Computed values

Crystal	Symmetry	System	Functional	Remark	Calculated smallest direct gap [eV]	experiment
Hf3ZrO8	Amm2	-	PBE0@PBE	-	7.229	-
Os4GeSi3	R3	-	GW (G0W0 from PBE)	-	0.844	-
Zn2SSe	Pmn21	-	PBE+D3(BJ)	-	1.530	-
Al3PAs2	P3m1	-	GW (G0W0 from PBE)	-	2.799	-
Nb2O5	Pmm2	+4.5% biaxial strain in the (001) plane	LDA	-	1.664	unstrained Nb2O5 (orthorhombic T-phase, Pbam): band gap 3.42 eV (powder, UV-vis spectroscopy)
HfAl2CdO6	P-3m1	biaxially strained by +3% in the (0001) plane, cell otherwise fixed	HSE06@PBE	-	3.285	-
BeBaS4	P21/c	-	HSE06@PBE	-	1.794	-
Li2ClBr	R-3m	shear strain of +1.5% between the [1-100] and [0001] directions	HSE06@PBE	-	6.104	-
InScO3	P63/mmc	-	PBEsol	-	2.377	-
ZnMgO2	P3m1	-	PBE+D3(BJ)	-	1.751	ZnMgO2 (alloy, P63mc): band gap 4.5 eV (film)
Ga3In4BN8	Pm	-	HSE06@PBE	-	1.318	-
WMoS2Te2	-	sheet, +2% biaxial strain in its plane	HSE06@PBE	-	1.431	-
AgBiO2	C2/m	-	TPSS	-	1.943	-
Y2GaInN4	P-42m	(100) plane strained biaxially by -1.5%	PBE0@PBE	-	2.223	-
HfSnS2Se2	-	sheet	r2SCAN	doubtful: the gap is so narrow that the bands may be crossed or inverted	0.598	-
SnSe	-	two-dimensional (2D) nanosheet	PBE	-	0.934	-
Ti2SrGeO6	P4/mmm	under 6 GPa pressure	GW (G0W0 from PBE)	-	3.633	-
AlGa2InAs4	Cm	constrained to the InGa2AlP4 lattice	HSE06@PBE	-	1.802	-
Mo2Se3Te	P3m1	+1% biaxial strain in the (0001) plane	PBE0@PBE	-	2.240	Mo2Se3Te (alloy, P63/mmc): optical gap 1.42 eV (1 layer, photoluminescence peak)
AlCuCl4	P2/m	+2.4% strain applied along the [100] axis	HSE06	-	3.655	unstrained AlCuCl4 (P-42c): optical gap 4.39 eV (powder, diffuse reflectance)
Al2InSb3	P3m1	under 1.5 GPa pressure	GW (G0W0 from LDA)	-	1.154	-
Ti2SrBaO6	P4mm	biaxially strained by +2% in the (110) plane, cell otherwise fixed	PBEsol	-	2.255	Ti2SrBaO6 (alloy, Pm-3m): smallest direct gap 3.96 eV (film, optical transmittance)
MgF2	Pa-3	-	GW (G0W0 from PBEsol)	-	11.19	MgF2 (P42/mnm): band gap 12.0 eV
GeSi3	P2/m	-1% strain applied along the [100] axis	HSE06@PBE	-	0.909	-